Calculated properties

formula  space group  case  theory  remark  result  experimental value
neodymium gallium borate  R32  -  DFT-r2SCAN  -  V/N 9.8 Å^3/atom  volume 9.77 Å³/atom (diffraction)
Ti3Co3Al  Cmcm  -  DFT-r2SCAN  -  density 6.06 g/cc; signed distance to the hull of all other phases (positive above) 183 meV per atom; crystal binding energy relative to isolated atoms 4.84 eV per atom; DOS at EF 0.57 per eV per atom  -
BaMg2UN4  Fmm2  -  DFT-r2SCAN  -  heat of formation -0.96 eV per atom  -
LaNi4Rh  Cmmm  -  DFT-r2SCAN  -  photon-energy span of the hyperbolic band 0.00 eV; C* (CIE L*C*h) 3; CIELAB lightness 82; CIELAB red–green component 1; b* value 3; smallest eigenvalue of the plasma frequency tensor 3.57 eV  -
Bi2TiO5  Cmc21  -  r²SCANh  -  V/N 15.5 Å^3/atom  -
Cd2O(OH)2  P-3m1  -  DD-r²SCANH with spin-orbit coupling  -  theoretical band gap 3.28 eV  -
Li3ZnAl2  P2_1/m  -  r²SCAN with the coupling to phonons  -  Sommerfeld constant from r2SCAN with any spin-orbit coupling correction included 2.67 mJ/(mol K²)  -
Sc3ZrN3  C2/m  spin-orbit: if heavy  DFT-r2SCAN  -  ωln 36.7 meV; defect-free London length λL calculated with r2SCAN, including the spin-orbit correction if any 70 nm; clean-limit coherence length (r2SCAN, with any SOC correction) 1687 nm; λ × mean-squared phonon energy from r2SCAN (SOC correction included, if any) 644 meV²  -
ordered Hf0.5Ti0.5O2  P2_12_12  compare: mixture  RPBE  -  V0 (RPBE) 11.77 Å^3/atom; ΔEf (RPBE) -3.028 eV per atom  HfTiO4 (orthorhombic alpha-PbO2 type, disordered, Pbcn): formation enthalpy -2034 kJ/mol (powder, 298 K, oxide-melt solution calorimetry with tabulated oxide enthalpies)
Bi3FeO7  P2_1  -  Boltzmann equation in r²SCAN+U  without scattering by spins  lattice thermal conductivity anisotropy κ_max/κ_min at 300 K (r2SCAN+U, BTE) 1.37; r2SCAN+U BTE phonon thermal conductivity κph in the direction of poorest heat conduction at 300 K 1.58 W/m-K; κl,avg at T = 300 K from r²SCAN+U 1.90 W/m-K  -
tetradymite (Bi2Te2S)  R-3m  -  r²SCAN, of the electrons alone, at long wavelengths  -  Δn 0.950; refractive index (RI) 4.211  -
In2Se5  C2/m  -  rev-vdW-DF2  -  density 5.44 g/cc; signed distance to the hull of all other phases (positive above) 34 meV per atom  -